Computed values

compound; space group; system; functional; remark; result; observed
MnO(OH); No. 31; -; r2SCAN+U; -; "ρ 4.29 g/cm^3; ΔE vs. competing phases -20 meV per atom"; MnO(OH) (manganite, P21/c): density = 4.335 g/cm³ (specific gravity)
LuIrS3; No. 62; -; hybrid DFT (HSE06); -; calculated direct band gap 2.26 eV; -
RbNdTe2; No. 166; -; r2SCAN+rVV10; -; formation energy -1.67 eV per atom; -
PbCdF6; No. 148; -; r2SCAN+rVV10; -; "modulus of rigidity 15 GPa; Young's modulus 38 GPa"; -
K2Li4O3; No. 129; -; DFT (r2SCAN); -; formation energy -1.68 eV per atom; -
AgNbS2; No. 194; -; DFT (PBE); -; formation energy -0.83 eV per atom; -
half-Heusler GdPdBi; -; -; DFT (r2SCAN); -; magnetization M 0.00 Bohr magnetons per atom; -
KAs2Te; No. 12; -; r2SCAN+rVV10; the crystal is unstable; exothermicity of the O2 uptake reaction 5.33 eV per molecule; -
BaCo2Se4; I4/m; -; DFT (r2SCAN); -; "largest atom-resolved magnetic moment 1.84 μ_B; μ0M 0.00 T; unsigned degree of spin polarisation at EF 0.0 %; energy by which FM order is favored over the best competing order -168 meV per magnetic atom"; -
trirutile Cr2TeO6; -; -; PBEsol+DMFT at 600 K; -; "magnetic-ion contribution to the states at the poorer edge of the DMFT gap (0 if there is no gap or a wide band sets it) 51 %; average long-lived magnetic moment of the Cr atoms from DMFT 2.9 μ_B"; -
Fe3V5O12; No. 146; -; r2SCAN+U; -; atomic volume 10.1 Å^3/atom; -
Li4InF7; No. 216; -; DFT (r2SCAN); -; magnetization M 0.00 Bohr magnetons per atom; -
CsTaS3; P63/mmc; -; r2SCAN+rVV10; -; "modulus of rigidity 14 GPa; Young's modulus 36 GPa"; -
L21 Cu2MnAl; -; -; DFT (PBE); -; formation energy -0.12 eV per atom; -
Ra3Cd2O3S2; No. 160; gap: HSE06, wavelength: 589, thickness: 500; r2SCAN+rVV10 with independent particles and HSE06's gap, at 589 nm; -; "sub-direct-gap refractive index n(589 nm) 2.21; Δn at 589 nm (for hν < direct Eg) 0.145"; -
quartz-type BPO4; -; -; hybrid DFT (HSE06); -; calculated energy gap 9.37 eV; -
CuO; No. 131; -; DFT (PBE); -; magnetization M 0.00 Bohr magnetons per atom; -
RbBBrF3; No. 31; -; r2SCAN+rVV10; -; "ρ 3.03 g/cm^3; ΔE vs. competing phases 38 meV per atom; cohesive energy (E_coh) 4.58 eV per atom"; -
KGaH4; No. 141; -; hybrid DFT (HSE06); -; formation energy -0.20 eV per atom; -
PtSc4Te5; No. 12; -; hybrid DFT (HSE06); -; calculated energy gap 0.00 eV; -
CsPbF3; R3c; -; DFT (PBE); -; atomic volume 23.3 Å^3/atom; volume = 21.84 Å³/atom (diffraction)
ZnMn2O4; No. 88; -; r2SCAN+U; -; atomic volume 10.7 Å^3/atom; ZnMn2O4 (I41/amd): volume = 10.80 Å³/atom (diffraction)
ordered MoTe1.5Se0.5; No. 160; compare: mixture; DFT (PBEsol); -; "V_PBEsol 23.86 Å^3/atom; E_f (PBEsol) -0.384 eV per atom"; -
NaAuTe2O8; No. 12; -; DFT (r2SCAN); -; calculated energy gap 1.93 eV; -